DFT results

At the PET-OMat-S (machine-learned potential) level, Nb8Ag (I4/mmm) shows a VRH shear modulus G of 37.07 GPa, a Young's modulus E in the Hill approximation of 103.4 GPa, a second-order elastic constant C11 of 225.8 GPa, a second-order elastic constant C12 of 125.7 GPa, a second-order elastic constant C13 of 133.1 GPa and a second-order elastic constant C33 of 230.4 GPa.

According to r2SCAN meta-GGA, Cs2Na2ZrS3Se (P1, #1) has a lowest optical phonon frequency at Γ (imaginary shown as negative) of 29.88 cm^-1, an average high-frequency dielectric constant of 3.027 and a polarization-averaged long-wavelength refractive index of 1.740.

According to DFT (PBEsol), LiFeF6 (R-3, #148) has a lowest optical phonon frequency at Γ (imaginary shown as negative) of 82.27 cm^-1.

At the AM05 level, In6AlP7 (I-4m2) shows a calculated band gap of 0.98 eV.

According to DFT (PBEsol), Mn3Pd2 (P4/mmm, #123) (remark: not the ground state; doubtful) has a second-order elastic constant C13 of 146.4 GPa, a second-order elastic constant C33 of 192.4 GPa, a second-order elastic constant C44 of 100.6 GPa, a largest local spin magnetic moment μ_spin of 3.889 μB, a Voigt-Reuss-Hill Poisson ratio ν_VRH of 0.327 and a longitudinal wave velocity of the polycrystalline aggregate of 4.943 km/s.

At the DFT (PBEsol) level, Ga2AlBP4 (R3m, #160) (-2.25% biaxial strain in the (11-20) plane, other dimensions held) (remark: doubtful) shows an average high-frequency dielectric constant of 10.06 and a polarization-averaged long-wavelength refractive index of 3.172.

According to r2SCAN meta-GGA, Au (+3% uniaxial strain along [110], other dimensions held) has a room-temperature resistivity of 3.7 μΩ·cm. In experiments on unstrained Au (fcc, Fm-3m), the resistivity is 2.2 μΩ cm (300 K).

According to MACE-MPA-0 (machine-learned potential), Ti3Nb3Ir2 (R32, #155) (remark: without LO-TO splitting) has a highest phonon wavenumber at q = 0 (without LO–TO splitting) of 287 cm^-1.

According to DFT (PBEsol), ordered BaGaTa0.5Nb0.5O5 (P-1, #2) (+2.4% biaxial strain in the (001) plane) (remark: without LO-TO splitting) has a highest phonon wavenumber at q = 0 (without LO–TO splitting) of 863 cm^-1.

According to BEEF-vdW, ordered HgS0.8Se0.2 (I4/mmm, #139) (on the lattice of Pb5S4Se) has a calculated band gap of 0.00 eV.

At the HSE06 hybrid DFT level, CdAl4As4Te (R3m, #160) shows a calculated band gap of 1.44 eV.

At the PBEsol+U level, La2Ti2O7 (C2/m, #12) shows a volume of 16.6 A^3/atom. Experimentally, La2Ti2O7 (P21) has a volume of 12.65 Å³/atom (diffraction).